Computed values

When beta-cadmium diphosphide (single point on the r2SCAN geometry) is calculated with r²SCAN with independent particles and r²SCAN's gap (remark: at long wavelengths), the refractive index (RI) is 3.05 and the birefringence Δn is 0.0665. In the lab, it shows a refractive index of 3.422 (single crystal, at 632.8 nm, in the basal plane, 293 K).
We ran r²SCAN on hexagonal lithium iodate (remark: of the electrons alone, at long wavelengths) and found that its refractive index (RI) is 1.85 and its birefringence Δn is 0.130. Experimentally, it has a refractive index of 1.883 (hexagonal, at 633 nm) and a size of the birefringence of 0.15 (α, single crystal, approximate, no - ne).
We ran revPBE on alpha-BiBO (remark: it relaxed far from the starting structure; of the electrons alone, at long wavelengths) and found that its refractive index (RI) is 1.80 and its birefringence Δn is 0.184. Experimentally, BiB3O6 (C2) has a refractive index of 1.8111 (at 589 nm, middle principal value).
When copper(I) azide (CuN3) in I41/a is calculated with r²SCAN (remark: of the electrons alone, at long wavelengths), the refractive index (RI) is 2.33 and the birefringence Δn is 0.964.
When sodium ditungstate (Na2W2O7) in Cmce is calculated with HSEsol (remark: of the electrons alone, at long wavelengths), the refractive index (RI) is 1.73 and the birefringence Δn is 0.166.
We ran r²SCAN on zinc-blende ZnSe in F-43m (on the r2SCAN+rVV10 structure) (remark: of the electrons alone, at long wavelengths) and found that its refractive index (RI) is 2.53 and its birefringence Δn is 0.000. Experimentally, it has a refractive index of 2.4 (mean value).
We ran HSEsol on corundum-type Mg4Ta2O9 in P-3c1 (remark: of the electrons alone, at long wavelengths) and found that its refractive index (RI) is 1.87 and its birefringence Δn is 0.0206.
We ran PBEsol on beryllium aluminum silicate (Be3Al2Si6O18) in P6/mcc (single point on the r2SCAN geometry) (remark: on the structure from r²SCAN, of the electrons alone, at long wavelengths) and found that its refractive index (RI) is 1.60 and its birefringence Δn is 0.00286. As measured, Be3Al2Si6O18 (P6/mcc) has a refractive index of 1.58 (beryl, at 589.3 nm, emerald) and a size of the birefringence of 0.006 (beryl, single crystal, at 589 nm).
We ran HSEsol on T′-phase neodymium cuprate (remark: of the electrons alone, at long wavelengths) and found that its refractive index (RI) is 2.20 and its birefringence Δn is 0.280.
We ran r²SCAN with independent particles and HSE06's gap, at long wavelengths on Ba5Ta4O15 in P-3m1 (single point on the r2SCAN geometry) and found that its refractive index (RI) is 2.06 and its birefringence Δn is 0.0791.
When LiF in Fm-3m is calculated with HSEsol (remark: of the electrons alone, at long wavelengths), the refractive index (RI) is 1.41 and the birefringence Δn is 0.000. Experimentally, it has a refractive index of 1.3832 (at 1500 nm, 296.75 K).
When ZnAl2O4 spinel in Fd-3m is calculated with PBE0 (remark: of the electrons alone, at long wavelengths), the refractive index (RI) is 1.77 and the birefringence Δn is 0.000. Experimentally, ZnAl2O4 (Fd-3m) has a refractive index of 1.805 (gahnite (spinel), at 589 nm, natural mineral).
We ran revPBE on rock-salt rubidium iodide (remark: of the electrons alone, at long wavelengths) and found that its refractive index (RI) is 1.59 and its birefringence Δn is 0.000. In the lab, it shows a refractive index of 1.6474 (cubic, at 589 nm, 298 K).
When lead chlorapatite (Pb5(PO4)3Cl) is calculated with RPBE (remark: of the electrons alone, at long wavelengths), the refractive index (RI) is 2.01 and the birefringence Δn is 0.0167. In the lab, it shows a refractive index of 2.06 (pyromorphite, at 589 nm, mean index) and a size of the birefringence of 0.011 (pyromorphite, at 589 nm).
We ran BLYP on dicalcium magnesium disilicate (Ca2MgSi2O7) in P-421m (remark: of the electrons alone, at long wavelengths) and found that its refractive index (RI) is 1.68 and its birefringence Δn is 0.0141. Measurements on it find a refractive index of 1.63 (akermanite, at 589 nm, single value for birefringent crystal) and a size of the birefringence of 0.006 (åkermanite).
We ran r²SCAN on chalcopyrite CdSiAs2 in I-42d (remark: of the electrons alone, at long wavelengths) and found that its refractive index (RI) is 3.38 and its birefringence Δn is 0.0139.
We ran revPBE on rock-salt rubidium bromide in Fm-3m (remark: of the electrons alone, at long wavelengths) and found that its refractive index (RI) is 1.52 and its birefringence Δn is 0.000. As measured, it has a refractive index of 1.56 (at 488 nm).
When Cu3CdTi4O12 in Im-3 is calculated with revPBE (remark: of the electrons alone, at long wavelengths), the refractive index (RI) is 3.24 and the birefringence Δn is 0.000.
We ran PBEsol on zinc-blende GaAs in F-43m (on the r2SCAN structure) (remark: on the structure from r²SCAN, of the electrons alone, at long wavelengths) and found that its refractive index (RI) is 3.80 and its birefringence Δn is 0.000. In experiments on it, the refractive index is 3.6 (cubic -43m).
When rhombohedral boron carbide (using r2SCAN+D4 cell and atomic positions) is calculated with r²SCAN (remark: of the electrons alone, at long wavelengths), the refractive index (RI) is 2.80 and the birefringence Δn is 0.280. In the lab, it shows a refractive index of 3.19 (at 18500 nm).
We ran revPBE+D3 on bismuth zinc oxyborate (Bi2ZnB2O7) in Pba2 (remark: of the electrons alone, at long wavelengths) and found that its refractive index (RI) is 2.15 and its birefringence Δn is 0.0772.
When trigonal selenium (using r2SCAN+D4 cell and atomic positions) is calculated with r²SCAN (remark: of the electrons alone, at long wavelengths), the refractive index (RI) is 3.12 and the birefringence Δn is 0.763. When it is measured, the refractive index is 2.744 (trigonal, at 4000 nm, in the basal plane) and the size of the birefringence is 1.04 (trigonal).
We ran PBE on rock-salt lithium iodide (remark: of the electrons alone, at long wavelengths) and found that its refractive index (RI) is 2.03 and its birefringence Δn is 0.000. In experiments on LiI (Fm-3m), the refractive index is 1.96 (NaCl type, single crystal, at 470 nm).
When rock-salt strontia is calculated with BLYP (remark: of the electrons alone, at long wavelengths), the refractive index (RI) is 1.91 and the birefringence Δn is 0.000. In the lab, it shows a refractive index of 1.87 (average index).